Simulation summary

Task: estimate the PBE result for tetragonal Ba₉SrTi₁₀O₃₀ (P4).
Answer: unit-cell edge length a 8.897 Å and lattice constant c 8.367 Å

Task: estimate the r²SCAN result for monoclinic K₂EuSiSe₅ (P2₁/c).
Answer: unit-cell edge length a 11.691 Å, unit-cell parameter b 9.872 Å, lattice constant c 8.897 Å and lattice angle β 91.18 °

Q: What does HSE06 give for CaFe4Sb12 (Im-3)?
A: The unit-cell edge length a is 9.270 Å.
Experiment gives it a = 9.171 Å (skutterudite).

Q: What does r²SCAN give for A15 Mo₃Al (Pm-3n)?
A: The unit-cell edge length a is 4.946 Å.
In experiments on it, a = 4.95 Å (A15).

Q: What does optB88-vdW give for monoclinic TaNi₃?
A: The unit-cell edge length a is 4.538 Å, the unit-cell parameter b is 5.118 Å, the lattice constant c is 8.641 Å and the lattice angle β is 100.77 °.
When it is measured, a = 4.532, b = 5.125, c = 8.632 Å (quoted cell, on the paper's own axes).

Q: What does PBE+D3 give for rock-salt NaF (Fm-3m)?
A: The unit-cell edge length a is 4.628 Å.
As measured, it has a = 4.62 Å (298 K, x-ray diffraction).

Task: estimate the optB86b-vdW result for B1 KF.
Answer: unit-cell edge length a 5.324 Å
As measured, it has a = 5.34 Å (298 K).

Q: What does RPBE give for orthorhombic LaAu (Pnma)?
A: The unit-cell edge length a is 7.724 Å, the unit-cell parameter b is 4.959 Å and the lattice constant c is 6.023 Å.
In the lab, it shows a = 7.605 Å (single crystal, 295 K, single-crystal X-ray diffraction, on the paper's own axes).

Task: estimate the LAK result for hexagonal La2O3 (P-3m1).
Answer: unit-cell edge length a 3.959 Å and lattice constant c 6.257 Å
When it is measured, a = 3.938, c = 6.142 Å (hexagonal).

Q: What does PBEsol give for C14 YOs₂ (P6₃/mmc)?
A: The unit-cell edge length a is 5.260 Å and the lattice constant c is 8.784 Å.
When YOs2 (P63/mmc) is measured, a = 5.303, c = 8.786 Å (MgZn2 type).

Task: estimate the optB86b-vdW result for orthorhombic YCu₂ (Imma).
Answer: unit-cell edge length a 4.256 Å, unit-cell parameter b 6.776 Å and lattice constant c 7.302 Å
When it is measured, a = 4.308, b = 6.891, c = 7.303 Å (diffraction, on the paper's own axes).

Task: estimate the LDA result for antifluorite Li2Te (Fm-3m).
Answer: unit-cell edge length a 6.344 Å
In experiments on Li2Te (Fm-3m), a = 6.504 Å (antifluorite).